| Crystal | Space group | Case | Method | Remark | Result | observed |
|---|---|---|---|---|---|---|
| orthorhombic ordered In0.5Ga0.5BN2 | Amm2 | +2.4% [010] uniaxial strain | r2SCAN | - | minimum optical phonon frequency ω_min at the Γ point (imaginary modes negative) -193.1 cm^-1; average ε∞ 5.925; directionally averaged long-wavelength refractive index 2.434 | - |
| monoclinic GeMgO8P2 | C2/m | - | SevenNet-0+D3(BJ) (machine-learned potential) | - | G_Hill 69.84 GPa; VRH Young's modulus 168.4 GPa; polycrystalline Poisson's ratio ν (Hill average) 0.206; longitudinal wave speed cL in a polycrystal 7.078 km s⁻¹; transverse sound velocity vt of the polycrystalline aggregate 4.308 km s⁻¹; Debye temperature ΘD from the average sound velocity 646.0 K | - |
| rhombohedral BiSiTe3 | R-3 | - | HSE06+D3(BJ) | without LO-TO splitting | top zone-centre optical mode 514 cm^-1 | - |
| tetragonal Br4Fr2IP | I4mm | - | r²SCAN+SOC | - | ΔHf -1.25 eV/atom | - |
| trigonal BaNa2O2 | P-3m1 | - | MACE-MPA-0 (machine-learned potential) | - | elastic stiffness constant C44 36.47 GPa; polycrystalline Poisson's ratio ν (Hill average) 0.245; longitudinal wave speed cL in a polycrystal 4.749 km s⁻¹; transverse sound velocity vt of the polycrystalline aggregate 2.759 km s⁻¹; Debye temperature ΘD from the average sound velocity 351.8 K | - |
| ZnPt2In | Pmm2 | +1% biaxial strain in the (010) plane | MACE-MPA-0 (machine-learned potential) | without LO-TO splitting | top zone-centre optical mode 178 cm^-1 | - |
| SiGe | P3m1 | - | r2SCAN | without LO-TO splitting | top zone-centre optical mode 487 cm^-1 | Si0.5Ge0.5 (diamond-type random alloy, Fd-3m): highest zone-centre phonon 490 cm⁻¹ (film, 300 K, Raman scattering) |
| monoclinic AgNb2TaW4 | C2/m | - | rev-vdW-DF2 | doubtful: it includes the strain energy of another functional's geometry | ΔHf 0.21 eV/atom | - |